MS2 run on Mo1 O4 W1 (P-6m2, hexagonal), -2% biaxial strain parallel to (0001) finished: harmonic mean of the directional hole effective masses = 0.545 mₑ
PBEsol run on Ga3 In1 Sb4 (R3m, rhombohedral) (remark: doubtful: the cell isn't fully relaxed) finished: elastic modulus C44 = 23.71 GPa
LAK run on dolomite-type MgB2SnO6 finished: V/N = 9.7 Å³/atom [measured: volume 9.55 Å³/atom (diffraction)]
PBE run on I6 K3 Mo1 (Fm-3m, cubic) finished: net magnetic moment μ = 0.30 Bohr magnetons per atom
PBEsol run on ideal β-cristobalite GeO2 (Fd-3m, cubic) finished: V/N = 21.5 Å³/atom [measured: GeO2 (P42/mnm): volume 9.23 Å³/atom (diffraction)]
r²SCAN run on Mg1 O2 Zn1 (R-3m, rhombohedral) finished: calculated band-gap energy = 3.59 eV [measured: Mg0.5Zn0.5O (alloy): band gap 4.5 eV (film, metastable solid solution)]
PW91 run on Cd1 Se4 Zn3 (Amm2, orthorhombic) finished: enthalpy of formation = -0.65 eV atom⁻¹
PBEsol run on Cl1 Cs2 F1 (R-3m, rhombohedral), +2.4% biaxial strain parallel to (0001) (remark: without LO-TO splitting) finished: ω_max(Γ) = 164 cm-1
LDA run on Fe2 Mn1 (Cmmm, orthorhombic), +0.5% biaxial strain parallel to (001) finished: mean density of states in a window of roughly ±0.2 eV centred on EF = 1.341 states/eV per atom, spin polarisation near the Fermi level = 46.18 %, highest spin magnetic moment among all atomic sites = 2.178 μB
r²SCAN run on Ag1 Li2 Sb1 (Cmcm, orthorhombic), (001) biaxial strain, ε∥ = +2.4%, ε⊥ = 0 finished: calculated band-gap energy = 0.45 eV
SevenNet-l3i5 (machine-learned potential) run on Au1 Zn1 (R-3m, rhombohedral) (remark: doubtful: it relaxed to a cell whose proportions differ from the given one's by over 8%) finished: V/N = 17.0 Å³/atom [measured: Au1 Zn1 (Pm-3m): volume 16.23 Å³/atom (diffraction)]
LDA run on chalcopyrite AgInSe2 (I-42d, tetragonal), +2% biaxial strain parallel to (001) (remark: without LO-TO splitting) finished: ω_max(Γ) = 210 cm-1 [measured: unstrained AgInSe2 (I-42d): highest zone-centre phonon 219 cm⁻¹ (single crystal, polarised far-infrared reflectivity at room temperature)]